DFT results

SrZn2P2 (strontium zinc phosphide) in P-3m1
functional: HSEsol
formation energy: -0.81 eV/atom

tetragonal double perovskite NiO6OsSr2
functional: r²SCAN
formation energy: -2.08 eV/atom

Rb8LaFe intermetallic in Fmmm
functional: r²SCAN
formation energy: 0.10 eV/atom

K2LiInP2 (potassium lithium indium phosphide) in Ibam
functional: r2SCAN+rVV10
formation energy: -0.65 eV/atom

BaAg2PbSe4 (barium silver lead selenide) in I222
functional: r²SCAN
formation energy: -0.77 eV/atom

Mg2PoTe in Pna21
functional: r2SCAN+rVV10
formation energy: -0.88 eV/atom

tetragonal FLaO
functional: r²SCAN
formation energy: -4.08 eV/atom
experimental value: FLaO (R-3m): formation enthalpy = -1211 kJ/mol (powder, 298 K, oxide melt drop solution calorimetry)

KVO3 (potassium vanadium oxide) in Pnma
functional: r²SCAN
formation energy: -2.52 eV/atom
experimental value: KVO3 (orthorhombic, Pbcm): formation enthalpy = -1170 kJ/mol, or -2.425 eV/atom

C4F7Gd7Na2 in R-3m
functional: GGA-PBE
formation energy: -1.96 eV/atom

Rb5Tl2In2I9 (rubidium thallium indium iodide) in P-6m2
functional: r²SCAN
formation energy: -1.23 eV/atom

BaSb (barium antimonide) in C2/m
functional: r²SCAN
formation energy: -1.18 eV/atom

LiCa6Al intermetallic in I4/mmm
functional: r²SCAN
formation energy: -0.06 eV/atom

Sc2CrFeSi2 (scandium chromium iron silicide) in P2_1/m
functional: r²SCAN
formation energy: -0.59 eV/atom

LiBeN (lithium beryllium nitride) in P2_1/c
functional: GGA-PBE
formation energy: -0.82 eV/atom

Na2O4Te in Pbcn
functional: r²SCAN
formation energy: -1.55 eV/atom
experimental value: Na2O4Te (phase not stated): formation enthalpy = -313 kcal/mol (298 K)

NaPtSb (sodium platinum antimonide) in P2_13
functional: r²SCAN
formation energy: -0.46 eV/atom

BF2LiO in Cc
functional: GGA-PBE
formation energy: -2.76 eV/atom

Gd3Rh2In4 intermetallic in P-62m
functional: r²SCAN
formation energy: -0.66 eV/atom

NaAgF2 (sodium silver fluoride) in P6_3/mmc
functional: r2SCAN+U
formation energy: -2.04 eV/atom

HfSSe in Pnma
functional: GGA-PBE
formation energy: -1.46 eV/atom

KHg3 intermetallic in P6_3/mmc
functional: r²SCAN
formation energy: -0.25 eV/atom
experimental value: KHg3 (phase not stated): formation enthalpy = -20 kcal/mol (298 K)

Sc2(CN2)3 in C2/m
functional: GGA-PBE
formation energy: -0.71 eV/atom

ilmenite-type CdO3Ti
functional: r2SCANh
formation energy: -2.57 eV/atom
experimental value: formation enthalpy = -1186.6 kJ/mol (hexagonal, 298 K)

LiMnF4 (lithium manganese fluoride) in P2_1/c
functional: r²SCAN
formation energy: -2.98 eV/atom

AuCl6Cs2I in C2/m
functional: r2SCAN+rVV10
formation energy: -1.28 eV/atom

FeLiO4Si in Pna2_1
functional: r2SCAN+U
formation energy: -2.43 eV/atom

Ta5Ni2Ge3 (tantalum nickel germanide) in P4/mbm
functional: r²SCAN
formation energy: -0.26 eV/atom

CaCu3Co4O12 in Immm
functional: r²SCAN
formation energy: -1.23 eV/atom

Ca2CoNi3 intermetallic in P6_3/mmc
functional: r²SCAN
formation energy: -0.02 eV/atom

Ir3Si2 (iridium silicide) in P-3m1
functional: r²SCAN
formation energy: -0.68 eV/atom

ClCr2CuSe3 in R-3m
functional: r2SCAN+rVV10
formation energy: -0.80 eV/atom

Rb2LiAlF6 in Fm-3m
functional: PBE0
formation energy: -3.31 eV/atom